Simulation summary

## trigonal HgTe₃Zn₂ (P3m1)
optB88-vdW results
remark: doubtful: the gap is so narrow that the bands may be crossed or inverted
calculated band-gap energy: 0.1 eV

## tetragonal Ce₂GeMn₂Si (P4mm)
HSEsol results
calculated band-gap energy: 0.0 eV

## CsCl-type RhIn (Pm-3m), -2% biaxial strain in the (001) plane
BEEF-vdW results
calculated band-gap energy: 0.0 eV

## orthorhombic B₂Ru (Pmmn), (100) in-plane biaxial strain of +1%
HSE06 results
calculated band-gap energy: 0.0 eV
experimental value: unstrained B2Ru (Pmmn): band gap = 0 eV (a metal, no gap)

## anatase (O₂Ti), uniaxial strain ε = +1.5% along [110]
GFN1-xTB (tight binding) results
calculated band-gap energy: 1.7 eV
experimental value: unstrained O2Ti (anatase, I41/amd): band gap = 3.2 eV

## monoclinic Al₂CrN₃ (C2/m)
PBE0 results
remark: doubtful
calculated band-gap energy: 3.1 eV

## trigonal CMo₄NSi₂ (P3̄m1), keeping the Ti₄Si₂CN lattice
LDA results
calculated band-gap energy: 0.0 eV

## tetragonal Co₄MoTi₅ (P4/mmm), (110) in-plane biaxial strain of -1.5%
HSE06 results
calculated band-gap energy: 0.0 eV

## trigonal ordered Mg₀.₅Zn₀.₅O (P3m1), (0001) in-plane biaxial strain of +1%
HSE06 results
calculated band-gap energy: 3.4 eV
experimental value: Mg0.5Zn0.5O (alloy, P63mc): band gap = 4.5 eV (film)

## orthorhombic CoSi (Immm), shear strain of +3.38% between the [010] and [001] directions
HISS results
calculated band-gap energy: 0.0 eV

## cubic BeTe₄Zn₃ (P4̄3m), (111) in-plane biaxial strain of +0.75%
WC results
calculated band-gap energy: 1.5 eV

## LiNbO3 (P4mm)
r²SCAN results
calculated band-gap energy: 2.4 eV
experimental value: LiNbO3 (trigonal, R3c): band gap = 4.2 eV (single crystal)

## BaSnS2 (Pm)
PBEsol results
calculated band-gap energy: 0.7 eV
experimental value: BaSnS2 (monoclinic, P21/c): band gap = 2.4 eV

## tetragonal Be₄HgS₅ (I4̄m2), -3% [110] uniaxial strain, lateral dimensions fixed
GAM results
calculated band-gap energy: 2.5 eV

## monoclinic AuKPRb (P2₁/m)
LDA results
calculated band-gap energy: 0.8 eV

## hexagonal AuCuIn₂O₄ (P6̄m2), at 4 GPa
TASK results
calculated band-gap energy: 1.2 eV

## monoclinic Be₂SeTe₃Zn₂ (Pm)
PBEsol results
calculated band-gap energy: 1.5 eV

## rhombohedral AgBr₆NaSn₂ (R3), keeping the AgNaSn₂Cl₆ lattice
HSE06 results
calculated band-gap energy: 2.8 eV

## tetragonal GaHfS (P4/nmm)
WC results
calculated band-gap energy: 0.0 eV

## orthorhombic I₅InNa₄ (Immm)
HSE06 results
calculated band-gap energy: 3.0 eV

## monoclinic CuKMgS₂ (P2/c), at 1.5 GPa
mBEEF results
calculated band-gap energy: 2.8 eV

## monoclinic N₂OSiTi (Cc)
PBEsol results
calculated band-gap energy: 2.5 eV

## rhombohedral GaSb (R3̄m), uniaxial strain ε = -1% along [0001]
HSE06 results
calculated band-gap energy: 0.5 eV
experimental value: unstrained GaSb (ZnS type, F-43m): band gap = 0.7 eV (298 K)

## orthorhombic Ag₂AlCu (Imm2)
LDA results
calculated band-gap energy: 0.0 eV